r2SCAN gives SrCu4Sn2 (No. 140) a shear elastic modulus of 36.0 GPa, an E-modulus of 94.5 GPa, a Poisson's ratio σ of 0.31, a volumetric mass density of 7.43 g cm⁻³, a bulk modulus B of 83.3 GPa and an elastic anisotropy index Aᵁ of 1.0.

r2SCAN gives Nb2Ni3Ga (P63/mmc) an elastic stiffness constant C11 of 329 GPa, an elastic stiffness constant C12 of 118 GPa, an elastic stiffness constant C13 of 144 GPa, an elastic stiffness constant C33 of 345 GPa and an elastic stiffness constant C44 of 84.6 GPa.

r2SCAN+U predicts that RbNpF5 (C2/c) has a Np-site μ_spin magnitude (incl. SOC) of 2.40 Bohr magnetons.

r2SCAN predicts that Ba9Ca3Mo4N16 (No. 4) has a formation enthalpy of -1.13 eV atom⁻¹.

r2SCAN gives Ca3HfPd4 (No. 123) a bulk modulus of 75 GPa.

r2SCAN+rVV10 predicts that Er2Te5O13 (P-1) has a V/N of 14.8 Å³/atom. Experiment gives Er2Te5O13 (P-1) a volume of 15.19 Å³/atom (diffraction).

r2SCAN gives Ta3VGe2C2 (No. 156) an interband imaginary permittivity ε″ at 0.5 eV of 42, an interband imaginary permittivity ε″ at 0.75 eV of 50, an interband imaginary permittivity ε″ at 1 eV of 42, an interband imaginary permittivity ε″ at 1.25 eV of 41, an interband imaginary permittivity ε″ at 1.5 eV of 29 and an interband imaginary permittivity ε″ at 2 eV of 17.

r2SCAN gives Hf2Al3 (P4/m) an average interband dielectric loss factor ε″ over the 800–2500 nm band of 39.

r2SCAN gives tetragonal ZrO2 a number of electrons in occupied 4d states per Zr atom of 1.7, a Zr 4d-band center vs. VBM (occupied states) of -3.09 eV, a number of electrons in occupied 2p states per O atom of 4.9 and an O 2p-band center vs. VBM (occupied states) of -2.10 eV.

r2SCAN gives SrAm3V4O16 (No. 115) an EFG Vzz (Sr) of -2.72 ×10²¹ V/m², a ηQ(Sr) of 0.83, an absolute value of the nuclear quadrupole coupling constant of strontium of 20.1 MHz and a highest ν_NQR(Sr) of 3.15 MHz.

r2SCAN gives Gd4Zr3O12 (No. 1) an elastic stiffness constant C24 of -1.9 GPa, an elastic stiffness constant C25 of -5.1 GPa, an elastic stiffness constant C26 of 9.2 GPa, an elastic stiffness constant C34 of 23.3 GPa, an elastic stiffness constant C35 of 1.4 GPa and an elastic stiffness constant C36 of -7.7 GPa.

r2SCAN predicts that Y3As2Se (No. 71) has a V/N of 24.4 Å³/atom.